VPtS4 [P2/m, no. 10]; LDA (remark: doubtful: it includes the strain energy of another functional's geometry); formation energy: -0.7 eV/atom
PdSn [Pm-3m, no. 221]; PBE (remark: doubtful: it includes the strain energy of another functional's geometry); energy relative to the Pnma structure: 168.6 meV/atom
PbSrTiZrO6 [F-43m]; PBE; computed band gap: 2.5 eV
WMo [Cmmm, no. 65], ε_[001] = +1.6%, uniaxial; PBE; volume: 16 Å³/atom
tetragonal perovskite SrZrO3, ε_[001] = +1.6%, uniaxial; MACE-MPA-0 (machine-learned potential); volume: 15 Å³/atom [measured: unstrained SrZrO3 (Pnma): volume 13.79 Å³/atom (diffraction)]
K4Ag2AsBi [Amm2, no. 38], +1.5% (001) biaxial strain; PBEsol; volume: 32 Å³/atom
Ga4Al2P5As [Cm], +2% biaxial strain in the (001) plane, other dimensions held; PBEsol; hole mass (harmonic mean over directions): 0.267 m_e; energy relative to the unstrained cell: 9.231 meV/atom; mean in-plane stress, positive in tension: 3.571 GPa
MgIr2O4 [Fd-3m, no. 227], +3% (001) biaxial strain; PBEsol; lowest optical phonon at the zone centre (negative if imaginary): 125.3 cm⁻¹